DFT results

Calculations on the (11-20) InGaPAs surface in R3m (6.2-Å-thick slab) with HSE06@PBE yield an ionization potential (IP) of 5.50 eV. Calculations on a 2D slab of CdI2-type FeBr<sub>2</sub> (layer count 4) with DFT-LDA yield an electron work function of 5.56 eV. With GGA-PBE, we obtain for the (100) tetragonal MoO<sub>2</sub> surface (4.6-Å-thick slab) a N(E) within ~0.2 eV of E<sub>F</sub> of 0.722 states/eV per atom, a spin polarization near the Fermi level of -20.62 % and a maximum spin magnetic moment on a single atom of 0.958 μ_B. Calculations on HfTiBr<sub>6</sub>Cl<sub>2</sub> in P2 with PBE+D3(BJ) yield an avg. NN distance (Cl) of 2.399 Å and an avg. NN distance (Br) of 2.482 Å. With GGA-PBE, we obtain for a V<sub>Pd</sub><sup>0</sup> center in Pt<sub>3</sub>PdSi<sub>4</sub> in Pm (32 atoms per supercell) a N(E) within ~0.4 eV of E<sub>F</sub> of 0.267 states/eV per atom. Calculations on a neutral Al vacancy in ScAlN2 in Cmmm (under +1.6% of biaxial strain in the (110) plane ({100} on the underlying cubic axes), 32-atom cell) with DFT-LDA yield a computed largest E<sub>g</sub> near the Fermi energy of 0.560 eV and a computed E<sub>LUMO</sub> − E<sub>HOMO</sub> of 0.000 eV. With RPBE, we obtain for a Si<sub>Ge</sub><sup>0</sup> center (site 4 of 4) in Ge<sub>4</sub>Si in Imma (supercell size: 30 atoms, chemical potential limit: Si-rich) (remark: doubtful: it includes the strain energy of another functional's geometry) a ΔE<sub>f</sub> of -0.05 eV. Calculations on an Al<sub>Sn</sub> center (site 1 of 3) in Sn<sub>3</sub>GeO<sub>8</sub> in Pmmm (substitution level 1/6) with GGA-PBEsol yield a lattice parameter a of 3.103 Å, a unit-cell parameter b of 6.563 Å, a c-axis lattice parameter of 6.607 Å, an average distance from the dopant site to its 6 nearest neighbors of 1.964 Å and a relative change in volume per atom of -2.908 %. Calculations on the (010) surface of InGaAlP3 in Imm2 (7.9 Å film) with GGA-PBEsol yield a mean NN distance of 2.373 Å, a geometric slab thickness excluding atomic radii of 6.475 Å and a min. internuclear distance of 2.329 Å. Calculations on the (010) InAlN<sub>2</sub> surface in Pmc2<sub>1</sub> (17.4-Å-thick slab) with GGA-PBE yield a mean NN distance of 1.961 Å, a geometric slab thickness excluding atomic radii of 15.23 Å and a min. internuclear distance of 1.894 Å. With GGA-PBEsol, we obtain for WHfO4 in Pmmm a computed band gap E<sub>g</sub> of 0.00 eV. With revPBE, we obtain for a 2D slab of Ta<sub>3</sub>Se<sub>5</sub>S (remark: doubtful: it includes the strain energy of another functional's geometry) a mixing energy relative to isostructural TaS<sub>2</sub> and TaSe<sub>2</sub> sheets of -1.500 meV per atom. With RPBE, we obtain for the (001) surface of orthorhombic PtSi in Pnma (14.9 Å film) (remark: doubtful: it includes the strain energy of another functional's geometry) a surface formation energy of 1.27 J m⁻². Calculations on a neutral Sb-on-Ag antisite in Mg2AgCuSb2 in R3m (24-atom cell, from the pure elements) with GGA-PBE yield a ΔE<sub>f</sub> of 2.06 eV. Experimentally, WS2 (P63/mmc) has a band gap of 1.38 eV. With optB88-vdW, we obtain for WS<sub>2</sub> in P6<sub>3</sub>/mmc a computed band gap E<sub>g</sub> of 1.02 eV. Calculations on Ca substituting for Na in NaBaPdH3 in P63/mmc (1 in 6) with GGA-PBE yield a lattice parameter a of 6.040 Å, a c-axis lattice parameter of 6.343 Å, an average distance from the dopant site to its 6 nearest neighbors of 2.355 Å and a relative change in volume per atom of 0.712 %.